We ran HSE06+SOC on conduction electrons in safflorite (cobalt diarsenide) (space group #58) and found that its largest ratio of power factor to scattering time at 300 K is 0.26 ×10¹⁰ W/(m K² s), its largest ratio of power factor to scattering time at 600 K is 0.93 ×10¹⁰ W/(m K² s) and its largest ratio of power factor to scattering time at 900 K is 2.2 ×10¹⁰ W/(m K² s).
We ran r2SCAN meta-GGA on calcium hafnate (space group #148) (at 600 kelvin) and found that its phonon frequency below which 50% of the heat is carried is 56 cm-1 and its phonon frequency below which 90% of the heat is carried is 192 cm-1.
When MgNiPt$_{2}$O$_{6}$ (space group #65) is calculated with r2SCAN+U, the wavenumber ν̃ of the most intense IR line is 624 cm-1, the absolute infrared intensity of the most intense band is 1216 km/mol, the total infrared intensity is 4151 km/mol and the highest longitudinal-optic (LO) polar mode frequency is 757 cm-1.
When AgIn$_{4}$AlTe$_{8}$ (space group #111) is calculated with r2SCAN and r2SCAN+rVV10, the static k value is 11.9.
We ran r2SCAN meta-GGA on Ho(SeO$_{3}$)Cl (space group #62) and found that its atomic volume is 18.3 Å³/atom. In experiments on it, the volume is 18.24 Å³/atom (293 K, diffraction).
We ran r2SCAN meta-GGA on InNbO$_{3}$ (space group #148) and found that its Frohlich constant for electrons is 2.62, its polaron binding energy for electrons is 138 meV, its electron-polaron mass m$_{pol}$ is 2.2 m₀, its Frohlich coupling strength for holes is 1.70, its stabilisation energy of the hole polaron is 88 meV and its polaron mass for holes is 0.77 m₀.
When RbAuF$_{6}$ (space group #148) is calculated with r2SCAN meta-GGA, the static k value is 4.5.
When conduction electrons in Na$_{8}$SnSi$_{6}$O$_{18}$ (space group #166) is calculated with r2SCAN+SOC, the thermoelectric power at 300 K and a carrier density of 1e+18 cm⁻³ is -403 uV/K, the thermoelectric power at 300 K and a carrier density of 1e+19 cm⁻³ is -212 uV/K and the thermoelectric power at 300 K and a carrier density of 1e+20 cm⁻³ is -68 uV/K.